formula  symmetry  case  method  remark  result  experiment
lithium hexafluoroplatinate(IV)  P4_2/mnm, #136  (100) slab, film 4.6 angstroms in thickness  mTASK  -  valence band maximum below the vacuum level 8.44 eV  -
SrRh2SiAs  I4mm, #107  (100) slab, film 6.2 angstroms in thickness  DFT-r2SCAN  -  surface energy γ 1.25 J/m2  -
Hf2CoGe2  Cmmm  Ni substituting for Co, 1 in 6  DFT-r2SCAN  -  substitutional energy -0.27 eV  -
Pt2NiCu9  P-3m1, #164  -  DFT (LDA)  doubtful: it includes the strain energy of another functional's geometry  formation energy -0.04 eV per atom  -
ordered In0.5Al0.5S  Ima2, #46  -  DFT-PBEsol  -  CBM effective mass 0.31 m_e  -
Ti3Mo13  Amm2  -  DFT-HSE06  -  DOS near EF (about ±0.4 eV) 0.530 states/eV per atom  -
ordered Mg0.25Hg0.25Zn0.5Te0.25Se0.75  P1, #1  -  DFT-PBEsol  -  compression modulus 53 GPa  -
BaAl2Ge2  I4/mmm, #139  (101) slab, film 12.1 angstroms in thickness  DFT-r2SCAN  doubtful: it includes the strain energy of another functional's geometry  surface energy γ 0.71 J/m2  -
chromium antimony trisulfide  Pnma, #62  -  HSE12  -  max. atomic spin moment ms 3.003 μ_B  ordered moment = 2.37 μB (for Cr, neutron powder diffraction)
ordered Zr0.5Ti0.5NbMn4  P3m1, #156  -  WC  doubtful: it includes the strain energy of another functional's geometry  formation energy -0.22 eV per atom  -
CuZnGaS3  Cm, #8  -  r²SCAN+D4  -  CBM effective mass 0.19 m_e  -
TmNi2P2  I4/mmm, #139  (100) slab, film 3.8 angstroms in thickness  PBEsol+DMFT  4f levels left out  theoretical energy band gap 0.00 eV  -
LiLuNiGe  F-43m  -  DFT-PBEsol  -  compression modulus 105 GPa  -
EuHgPb  P6_3mc, #186  (10-10) slab, film 4.3 angstroms in thickness  DFT-r2SCAN  doubtful: the average over energy may be far from the value at the Fermi level itself, and can even change the other way  DOS near EF (about ±0.2 eV) 0.754 states/eV per atom; near-EF spin polarization 43.15 %  -
RuAl2  Fddd, #70  -  DFT (LDA)  doubtful: it includes the strain energy of another functional's geometry  formation energy -0.70 eV per atom  -
TiIrO4  Pmn2_1, #31  neutral Ir vacancy defect, pure-element reservoirs, 48-atom supercell  DFT-r2SCAN  doubtful  formation energy 3.31 eV  -